Simulation summary

Calculations on CaAgZnSi2 (I-4m2, #119) with MACE-MPA-0 (machine-learned potential) yield an atomic volume of 18.7 Å3/atom. Calculations on Fe7Pb7F34 (C2/m, #12) with HSE06 (remark: not the ground state) yield an atomic volume of 14.7 Å3/atom. In experiments on it, the volume is 14.24 Å³/atom (diffraction). Calculations on Cs2Na2HgSb2 (R-3m, #166) with HSE06 yield an atomic volume of 45.7 Å3/atom. Calculations on AgNCO (P21/m, #11) with PBEsol+D3(BJ) yield an atomic volume of 13.5 Å3/atom. When AgNCO (P21/m) is measured, the volume is 14.89 Å³/atom (diffraction). With EAM (force field), we obtain for TaW7 (C2/m) (+0.8% uniaxial strain along [100]) an atomic volume of 16.1 Å3/atom. Calculations on HfSnTe4 (P-3m1, #164) with r2SCAN+D3(BJ) yield an atomic volume of 31.9 Å3/atom. With MACE-MPA-0 (machine-learned potential), we obtain for Y3PtAg2 (P4/mmm, #123) an atomic volume of 23.3 Å3/atom. With HSE06, we obtain for alpha-AgGaO2 (R-3m) (+1.6% uniaxial strain along [0001]) an atomic volume of 12.2 Å3/atom. Experiment gives unstrained AgGaO2 (Pna21) a volume of 13.59 Å³/atom (293 K, diffraction). With PBEsol, we obtain for Nb4W2CoNi (R-3m, #166) ((0001) plane strained biaxially by +2%) an atomic volume of 15.7 Å3/atom. Calculations on fluorite-type silicon(IV) oxide (Fm-3m, #225) with CHGNet 0.3.0 (machine-learned potential) yield an atomic volume of 8.4 Å3/atom. In the lab, SiO2 (P3221) shows a volume of 12.58 Å³/atom (298 K, diffraction). Calculations on Ag2SnCl6 (R-3, #148) with rev-vdW-DF2 yield an atomic volume of 24.2 Å3/atom. With HISS+SOC, we obtain for Ti3Te4 (R-3, #148) ((0001) plane strained biaxially by +2%) an atomic volume of 28.3 Å3/atom. Calculations on Zn7HgSe7Te (P3m1, #156) with PET-OMat-S (machine-learned potential) yield an atomic volume of 25.2 Å3/atom. Calculations on B6NSb5 (Pmm2) with PET-OMat-S (machine-learned potential) yield an atomic volume of 16.2 Å3/atom. Calculations on TaNb6Co6 (R-3m, #166) with PBEsol yield an atomic volume of 13.8 Å3/atom. Calculations on Nb3Au2 (I4/mmm, #139) with r2SCAN+SOC yield an atomic volume of 17.6 Å3/atom. Experiment gives Nb3Au2 (I4/mmm) a volume of 17.34 Å³/atom (diffraction). With SevenNet-0+D3(BJ) (machine-learned potential), we obtain for W2MoS2Se2Te2 (P3m1, #156) ((0001) plane strained biaxially by +3%) an atomic volume of 21.8 Å3/atom. Calculations on Fe2ZrGe2 (I4/mmm, #139) with PET-OMat-S (machine-learned potential) yield an atomic volume of 15.0 Å3/atom. With PBEsol, we obtain for PtPd6Ag (P4/mmm, #123) an atomic volume of 14.9 Å3/atom. Calculations on Ga2AlP3 (Cm) (at 2 GPa) with PBEsol+D3 yield an atomic volume of 19.9 Å3/atom. Calculations on MoNb2Se3Te3 (P3m1, #156) with rev-vdW-DF2 yield an atomic volume of 23.7 Å3/atom. With PBEsol+D3(BJ), we obtain for InGeP (P3m1) an atomic volume of 23.9 Å3/atom. With MACE-MPA-0 (machine-learned potential), we obtain for Ta4CrFe3 (I4/mmm, #139) an atomic volume of 14.4 Å3/atom. Calculations on palladosilicide (dipalladium silicide) with PET-OMAD-S (machine-learned potential) yield an atomic volume of 13.9 Å3/atom. Experiment gives Pd2Si (P-62m) a volume of 13.94 Å³/atom (diffraction).